Crystal; Symmetry; System; Method; Remark; Result; expt.
RuGe; #191; -; PET-OMat-S (machine-learned potential); -; "elastic constant C44 81.59 GPa; Poisson's ratio (Hill average) 0.327"; -
Ca2NiI; P21/m; -; PET-OMat-S (machine-learned potential); -; lowest optical phonon at the zone centre (negative if imaginary) 55.28 cm⁻¹; -
ZnAl4As4S; #160; -; MACE-MPA-0 (machine-learned potential); -; "shear modulus (Hill average) 33.39 GPa; Young's modulus (Hill average) 87.62 GPa; elastic constant C11 128.5 GPa; elastic constant C12 54.81 GPa; elastic constant C13 46.87 GPa; elastic constant C33 145.2 GPa"; -
TaTi2; #227; -; PET-OMat-S (machine-learned potential); -; "longitudinal speed of sound in a polycrystal 3.907 km/s; transverse speed of sound in a polycrystal 1.204 km/s; elastic Debye temperature 157.6 K"; -
NbNi5; #12; -; HSE06; -; volume 11.5 Å³/atom; -
LiTaO3; #62; -; HSE06+BSE; -; "binding energy of the lowest direct exciton 0.481 eV; refractive index at 589 nm with excitons 2.251"; LiTaO3 (R3c): refractive index = 2.18 (at 633 nm, zero field)
2H-NbS2; P63/mmc; -; rVV10; -; bulk modulus 52 GPa; NbS2 (3-layer polytype, R3m): bulk modulus = 57 GPa (powder X-ray diffraction in a diamond anvil cell to 14 GPa)
BaMnZnF6; #149; -; MACE-MPA-0 (machine-learned potential); without LO-TO splitting; top optical phonon 404 cm-1; -
β-USi2; -; (10-10) in-plane biaxial strain of +3%, no out-of-plane cell relaxation; PBEsol; -; "mean distance to the nearest neighbour 2.555 Å; shortest distance from U to its first shell of neighbours 3.004 Å; longest distance from U to its first shell of neighbours 3.056 Å"; -
Ag2SnCl6; #148; (0001) in-plane biaxial strain of -3%, no out-of-plane cell relaxation; r2SCAN+D3(BJ); -; calculated band gap 2.28 eV; -
Ga3TiSn2N2; #156; -; r2SCAN+SOC; -; volume 20.3 Å³/atom; -
Zr4RuAu; P4/mmm; -; SCAN; doubtful: it includes the strain energy of another functional's geometry; energy of formation -0.53 eV/atom; -
B4N2PAs; #156; -; MACE-MPA-0 (machine-learned potential); -; "shear modulus (Hill average) 87.58 GPa; Young's modulus (Hill average) 228.0 GPa; elastic constant C11 291.5 GPa; elastic constant C12 124.0 GPa; elastic constant C13 124.4 GPa; elastic constant C33 418.3 GPa"; -
V4IrNi3; R-3m; at 1.5 GPa; PBEsol; -; change in volume -0.637 %; -
Pt4Ag3; #146; -; PBEsol; -; density of states within about 0.2 eV of the Fermi level 0.726 states/eV per atom; -
Ta3VMn4Co8; #221; -; PBEsol; -; volume 12.4 Å³/atom; -